Computed values

Crystal & Space group & Method & Remark & Energy of formation [eV/atom] & experiment \\
\hline
Si1 Ti1 Zr1 & I4/mmm, tetragonal & mBEEF & - & -0.75 & - \\
K3AuS2 & R-3c & WC & doubtful: it includes the strain energy of another functional's geometry & -0.97 & - \\
Ag1 Cu1 V3 & Cmcm, orthorhombic & N12 & - & 0.18 & - \\
Al1 Ge1 Sc1 & Cmcm, orthorhombic & DFT-HSE06 & - & -0.65 & - \\
Ge1 Pd1 Ti1 & P-6m2, hexagonal & TPSS & - & -0.68 & - \\
N2 Nb1 Ti1 & Pmma, orthorhombic & DFT-HSE06 & - & -1.48 & - \\
Ca3 Ga2 P4 & C2/c, monoclinic & DFT-PBEsol & - & -0.90 & - \\
C2 Ge1 Mo4 Si1 & P-6m2, hexagonal & PET-OMat-S (machine-learned potential) & - & -0.15 & - \\
MoInZn2 & P4/mmm & PET-OMat-S (machine-learned potential) & - & 0.23 & - \\
As2 Br1 Ca4 H1 & R-3m, rhombohedral & rev-vdW-DF2 & - & -1.25 & - \\
Al1 Hg1 Sc1 Zn1 & F-43m, cubic & DFT-PBEsol & - & -0.28 & - \\
N3 Ta1 Ti1 V1 & P-6, hexagonal & DFT-PBEsol & - & -1.33 & - \\
Co1 Pd4 Ru3 Si4 & I-42m, tetragonal & BEEF-vdW & doubtful: it includes the strain energy of another functional's geometry & -0.34 & - \\
B33 HfNi & - & r2SCAN-L & doubtful: it includes the strain energy of another functional's geometry & -0.50 & formation enthalpy = -96.7 kJ/mol, or -0.501 eV per atom (by direct synthesis calorimetry) \\
ScAlN2 & P4mm & DFT-HSE06 & - & -1.59 & - \\
CaAgAs & F-43m & PET-OMat-S (machine-learned potential) & - & -0.58 & - \\
I4 Nb1 O2 Ta1 & Cm, monoclinic & r2SCAN+D3(BJ) & - & -1.64 & - \\
Ga2 In2 Se1 Te5 & Cm, monoclinic & HSE06+D3(BJ) & - & -0.39 & - \\
SnHg3ZnTe5 & R3m & DFT (LDA) & - & -0.12 & - \\
Ni2 Pt2 V1 & C2/m, monoclinic & r2SCAN+rVV10 & - & -0.33 & - \\
Ga2 S1 Se1 Te2 Zn1 & P1, triclinic & DFT-PBEsol & - & -0.48 & - \\
As1 P1 Se4 Y6 & C2/m, monoclinic & DFT-r2SCAN & - & -2.03 & - \\
C4 Hg1 N4 S4 Zn1 & I-4, tetragonal & DFT-r2SCAN & - & 0.05 & - \\
SrAl2Se4 & Cccm & DFT-r2SCAN & - & -1.48 & - \\